Cd2 Hg1 S1 Se2 in Cm by SG4 => volume 27 Å³ per atom
LaLuH4 in P4/nmm, 2 + 2 superlattice by PBEsol => volume 12 Å³ per atom
Pb2Sb2O4BrCl in Amm2 by PBEsol => volume 19 Å³ per atom
tetragonal HfO2 by TPSS => volume 11 Å³ per atom [experiment: HfO2 (P21/c): volume 11.53 Å³/atom (diffraction)]
In3AlN2Sb2 in Pm by HSE12s => volume 21 Å³ per atom
C4 Si1 Ta1 Zr2 in P3m1, at 4.5 GPa by HSE06 => volume 14 Å³ per atom
Li4SrSb2 in R-3m by PBEsol => volume 22 Å³ per atom
Ba1 Ni4 Si4 Sr3 in I4mm by HSEsol+SOC => volume 24 Å³ per atom
SrCu2O2 in I41/amd, -0.8% uniaxial strain along [110] by r2SCAN => volume 15 Å³ per atom
Cu1 Mo1 Ti2 in P4/mmm by EAM (force field) (remark: doubtful: it relaxed to a cell whose proportions differ from the given one's by over 8%) => volume 16 Å³ per atom
Ge2 Pb1 Te3 in Cm, +1% biaxial strain in the (001) plane by PBEsol => volume 29 Å³ per atom
O1 Pb3 Sn1 in Pm-3m by PBEsol => volume 25 Å³ per atom
Be1 H1 Sb1 Sr1 in P3m1 by PBEsol => volume 18 Å³ per atom
Ti4MoWAl6 in C2/m by EAM (force field) => volume 17 Å³ per atom
S1 Ti1 in P63/mmc by SevenNet-0 (machine-learned potential) => volume 15 Å³ per atom [experiment: volume 15.18 Å³/atom (diffraction)]
2H-BaNiO3 in P63/mmc by r2SCAN+rVV10 => volume 13 Å³ per atom [experiment: volume 13.20 Å³/atom (diffraction)]